LaUPt4 intermetallic (F-43m) was studied in DFT (PBE), where its total magnetic moment per atom equals 0.46 μ_B/atom. Within DFT (r2SCAN), thorium nitride (ThN2) (Immm) is found to have a calculated direct band gap of 0.86 eV. Within DFT (r2SCAN), Mg3WO6 (R-3) is found to have a volume per atom of 10.9 Å³ per atom. Within a study of an altermagnet's splitting in HSE06 (with PBEsol's k-mesh correction), FeOF (Pmn21) is found to have a HSE06 mean altermagnetic band splitting of 0.096 eV. Within hybrid DFT (HSE06), lutetium hafnium tantalum oxide (LuHf2TaO8) (P2) is found to have a calculated direct band gap of 5.93 eV. Within PBE+U, actinium nickel manganese oxide (Ac2NiMnO6) (R-3) is found to have a highest magnetic moment on any atom of 2.86 Bohr magnetons, a saturation magnetisation μ_0M_s of 0.46 T and a FM stabilisation energy against the most favourable competing order of 37 meV per magnetic atom. Ba4Bi2Te (I4/mmm) was studied in hybrid DFT (HSE06), where its calculated band gap equals 0.34 eV. Within DFT (r2SCAN), matlockite-type GdOCl is found to have a highest magnetic moment on any atom of 6.86 Bohr magnetons, a saturation magnetisation μ_0M_s of 0.00 T and a FM stabilisation energy against the most favourable competing order of -4 meV per magnetic atom. GeTe2 (I-42d) was studied in r2SCAN+rVV10, where its K0 equals 16 GPa. calcium beryllium nitride (CaBe2N2) (I4/mcm) was studied in r2SCANh, where its volume per atom equals 10.4 Å³ per atom. Experimentally, it has a volume of 10.64 Å³/atom (diffraction). SrFeO(BO3) (P-6) was studied in r2SCAN+U, where its highest magnetic moment on any atom equals 3.84 Bohr magnetons, its saturation magnetisation μ_0M_s equals 0.00 T and its FM stabilisation energy against the most favourable competing order equals -133 meV per magnetic atom. Within hybrid DFT (HSE06), manganese vanadium oxide (MnVO3) (P1) is found to have a total magnetic moment per atom of 1.20 μ_B/atom. BiPbO2F (Pmn2_1) was studied in DFT (r2SCAN), where its volume per atom equals 17.6 Å³ per atom. calcium manganese iron oxide (Ca2MnFe2O8) (C2) was studied in r2SCAN+U, where its density equals 4.08 g cm⁻³ and its formation energy with respect to competing phases equals 38 meV per atom. Within r2SCAN+U, NiMnCr2O6 (R3) is found to have a modulus of rigidity (G) of 121 GPa and a modulus of elasticity of 309 GPa. Cs2La4BrCl13 (Cmcm) was studied in a learned potential, on a structure that the potential relaxed and DFT didn't, where its mean atomic volume of the structure optimised with a machine-learned potential and not with DFT equals 29.93 Å³ per atom, its formation energy from a machine-learning potential on its own relaxed structure without DFT relaxation equals -2.635 eV per atom and its energy relative to competing phases from a machine-learning potential, on a geometry optimized with the potential but not with DFT equals 57 meV per atom.